DFT results

With r²SCAN+D3(BJ), we obtain for hexagonal Sb$_2$Te a lattice constant a of 4.307 Å and a lattice constant c of 17.77 Å. In the lab, it shows a = 4.272, c = 17.633 Å.

With r2SCAN meta-GGA, we obtain for tetragonal CaCu$_6$As$_2$ in P4/mmm, tetragonal a lattice constant a of 3.928 Å and a lattice constant c of 8.829 Å.

With r2SCAN meta-GGA, we obtain for monoclinic La$_4$SbAs$_2$Te in P2/m, monoclinic a lattice constant a of 7.756 Å, a b-axis length of 4.479 Å and a lattice constant c of 7.837 Å.

Calculations on a Ge atom occupying a P lattice site ($\mathrm{Ge_{P}}$) in orthorhombic NaHgPO$_4$ in Cmcm, orthorhombic (1/4 substitution) with r2SCAN meta-GGA yield a lattice constant a of 5.909 Å, a b-axis length of 9.444 Å, a lattice constant c of 6.520 Å, a doped-site bond distance d$_{avg}$, averaged over the 4 nearest neighbours of 1.750 Å and a change in average atomic volume of 2.265 %.

Calculations on an Ag atom occupying a Si lattice site ($\mathrm{Ag_{Si}}$) in trigonal titanium disilicide in P3$_2$12, trigonal (1/18 substitution) with r2SCAN meta-GGA yield a lattice constant a of 4.736 Å, a lattice constant c of 6.608 Å, a doped-site bond distance d$_{avg}$, averaged over the 10 nearest neighbours of 2.730 Å and a change in average atomic volume of 2.037 %.

With r2SCAN meta-GGA, we obtain for a Cd atom occupying an Al lattice site ($\mathrm{Cd_{Al}}$) in rhombohedral Sc$_2$Co$_3$Al in R$\bar{3}$m, rhombohedral (1/4 substitution) (remark: doubtful: the cells may be in different spin or electronic states, so their differences needn't come from the stated change) a lattice constant a of 4.952 Å, a lattice constant c of 12.69 Å, a doped-site bond distance d$_{avg}$, averaged over the 6 nearest neighbours of 2.617 Å and a change in average atomic volume of 7.286 %.

Calculations on a Na atom occupying a Mg lattice site ($\mathrm{Na_{Mg}}$) (site 1 of 2) in β-magnesium molybdate in C2/m, monoclinic (1/8 substitution) with r2SCAN meta-GGA yield a lattice constant a of 10.16 Å, a b-axis length of 9.541 Å, a lattice constant c of 7.021 Å, a doped-site bond distance d$_{avg}$, averaged over the 6 nearest neighbours of 2.314 Å and a change in average atomic volume of 0.941 %.

Calculations on a Ga atom occupying a Mn lattice site ($\mathrm{Ga_{Mn}}$) in orthorhombic Cu$_2$MnZrS$_4$ in Fmm2, orthorhombic (1/4 substitution) with DFT (PBEsol) yield a lattice constant a of 7.659 Å, a b-axis length of 7.679 Å, a lattice constant c of 10.57 Å, a doped-site bond distance d$_{avg}$, averaged over the 4 nearest neighbours of 2.332 Å and a change in average atomic volume of 0.094 %.

With r2SCAN meta-GGA, we obtain for triclinic In$_2$Ga$_2$P$_3$Sb in P1, triclinic a lattice constant a of 4.109 Å, a b-axis length of 7.171 Å and a lattice constant c of 7.178 Å.

Calculations on Y2ScInN4 in Pmm2 with r2SCAN meta-GGA yield a lattice constant a of 3.352 Å, a b-axis length of 4.794 Å and a lattice constant c of 6.648 Å.

Calculations on Sr substituting for Ba (10-fold site) in Ba3V2O8 in R-3m (8.33% Sr) with HSE06 hybrid DFT yield a lattice constant a of 5.792 Å, a lattice constant c of 21.14 Å, a doped-site bond distance d$_{avg}$, averaged over the 10 nearest neighbours of 2.831 Å and a change in average atomic volume of -1.001 %.

With r2SCAN meta-GGA, we obtain for a Cr atom occupying a Fe lattice site ($\mathrm{Cr_{Fe}}$) (site 1 of 4) in tetragonal Fe$_4$Co$_4$PtNi in P4mm, tetragonal (1/16 substitution) a lattice constant a of 2.847 Å, a lattice constant c of 14.53 Å, a doped-site bond distance d$_{avg}$, averaged over the 8 nearest neighbours of 2.487 Å and a change in average atomic volume of 0.354 %.

Calculations on a slab model of the (001) surface of HfTi$_2$Sb (with a thickness of about 8 Å, orientation given in the ordered crystal's own axes) with DFT (PBEsol) yield a lattice constant a of 3.889 Å, a b-axis length of 20.00 Å, an average nearest-neighbour interatomic distance of 2.764 Å and a thickness t measured between outermost atomic centres of 6.480 Å.

With r2SCAN meta-GGA, we obtain for Mg8YAg4 in C2/m a lattice constant a of 11.26 Å, a b-axis length of 9.757 Å and a lattice constant c of 5.625 Å.

With r2SCAN meta-GGA, we obtain for a Mg atom occupying an Al lattice site ($\mathrm{Mg_{Al}}$) (site 1 of 3) in monoclinic GaAl$_3$Sb$_4$ in Cc, monoclinic (1/12 substitution) a lattice constant a of 8.734 Å, a b-axis length of 17.52 Å, a lattice constant c of 7.564 Å, a doped-site bond distance d$_{avg}$, averaged over the 4 nearest neighbours of 2.765 Å and a change in average atomic volume of 0.790 %.

Calculations on rhombohedral CuBiIn$_4$Se$_8$ in R3m, rhombohedral with r2SCAN meta-GGA yield a lattice constant a of 8.071 Å and a lattice constant c of 19.69 Å.

With HSE06 hybrid DFT, we obtain for tetragonal Zn$_2$GeSiN$_4$ in I$\bar{4}$2m, tetragonal a lattice constant a of 4.307 Å and a lattice constant c of 9.251 Å.

With r2SCAN meta-GGA, we obtain for tetragonal Au$_5$In in P4/mmm, tetragonal a lattice constant a of 3.608 Å and a lattice constant c of 8.515 Å.

Calculations on a Pd atom occupying a Zn lattice site ($\mathrm{Pd_{Zn}}$) in chalcopyrite zinc tin phosphide (1/8 substitution) with r2SCAN meta-GGA yield a lattice constant a of 5.640 Å, a lattice constant c of 11.33 Å, a doped-site bond distance d$_{avg}$, averaged over the 4 nearest neighbours of 2.337 Å and a change in average atomic volume of -0.155 %.

With r2SCAN meta-GGA, we obtain for an O atom occupying a N lattice site ($\mathrm{O_{N}}$) in hexagonal Sc$_3$GeN$_2$ in P6$_3$/mmc, hexagonal (1/12 substitution) a lattice constant a of 3.224 Å, a lattice constant c of 18.61 Å, a doped-site bond distance d$_{avg}$, averaged over the 6 nearest neighbours of 2.277 Å and a change in average atomic volume of -0.183 %.

With r2SCAN meta-GGA, we obtain for CrIrPt2 in P4/mmm a lattice constant a of 3.854 Å and a lattice constant c of 3.882 Å.

With DFT (PBEsol), we obtain for a Ni atom occupying a Co lattice site ($\mathrm{Ni_{Co}}$) in tetragonal Co$_2$Pd$_9$Au in P4/mmm, tetragonal (1/8 substitution) a lattice constant a of 3.841 Å, a lattice constant c of 11.55 Å, a doped-site bond distance d$_{avg}$, averaged over the 12 nearest neighbours of 2.695 Å and a change in average atomic volume of -0.058 %.

Calculations on LiRh4GaO8 in F-43m with r2SCAN meta-GGA yield a lattice constant a of 8.472 Å.

With r2SCAN meta-GGA, we obtain for monoclinic CaTiF$_5$ in C2/c, monoclinic a lattice constant a of 9.077 Å, a b-axis length of 6.605 Å, a lattice constant c of 7.662 Å and a β (conventional cell) of 114.8 deg. Measurements on it find b = 6.614 Å (single crystal, X-ray diffraction, on the paper's own axes).

Calculations on tetragonal Nb$_3$Ru$_4$Al in P4/mmm, tetragonal with r2SCAN meta-GGA yield a lattice constant a of 3.083 Å, a lattice constant c of 12.81 Å, a ρ of 9.683 g/cc, an average nearest-neighbour interatomic distance of 2.684 Å and a shortest interatomic distance of 2.647 Å.

With r2SCAN meta-GGA, we obtain for orthorhombic In$_3$AlAs$_3$Sb in Pmm2, orthorhombic a lattice constant a of 4.333 Å, a b-axis length of 8.616 Å and a lattice constant c of 6.127 Å.

Calculations on a Sb atom occupying a W lattice site ($\mathrm{Sb_{W}}$) (site 2 of 4) in monoclinic W$_2$STe$_3$ in Pm, monoclinic (Sb doping level: 25%) with r²SCAN+D3(BJ) yield a lattice constant a of 6.217 Å, a b-axis length of 3.438 Å, a lattice constant c of 14.24 Å, a doped-site bond distance d$_{avg}$, averaged over the 2 nearest neighbours of 2.589 Å and a change in average atomic volume of 2.687 %.

Calculations on an Al atom occupying a Sn lattice site ($\mathrm{Al_{Sn}}$) (site 2 of 2) in tetragonal SnSi$_3$ in P$\bar{4}$m2, tetragonal (Al doping level: 16.7%) with r2SCAN meta-GGA yield a lattice constant a of 3.995 Å, a lattice constant c of 17.36 Å, a doped-site bond distance d$_{avg}$, averaged over the 4 nearest neighbours of 2.464 Å and a change in average atomic volume of -1.452 %.

With r2SCAN meta-GGA, we obtain for tetragonal Zr$_2$Ti$_2$CrN$_5$ in I4/mmm, tetragonal a lattice constant a of 3.119 Å and a lattice constant c of 21.88 Å.

With r2SCAN meta-GGA, we obtain for an Al atom occupying a Ge lattice site ($\mathrm{Al_{Ge}}$) (site 5 of 5) in monoclinic Ge$_5$Si$_3$C$_6$ in Cm, monoclinic (1/20 substitution) a lattice constant a of 23.72 Å, a b-axis length of 3.239 Å, a lattice constant c of 4.764 Å, a doped-site bond distance d$_{avg}$, averaged over the 2 nearest neighbours of 1.981 Å and a change in average atomic volume of 0.014 %.

With DFT (PBEsol), we obtain for monoclinic InGa$_5$AlSb$_7$ in Cm, monoclinic a lattice constant a of 7.568 Å, a b-axis length of 4.370 Å and a lattice constant c of 25.09 Å.

Calculations on Co substituting for Cr (site 1 of 2) in HfNb2Cr2N5 in R3m (1 in 8) with r2SCAN meta-GGA yield a lattice constant a of 3.083 Å, a lattice constant c of 37.46 Å, a doped-site bond distance d$_{avg}$, averaged over the 6 nearest neighbours of 2.205 Å and a change in average atomic volume of 0.522 %.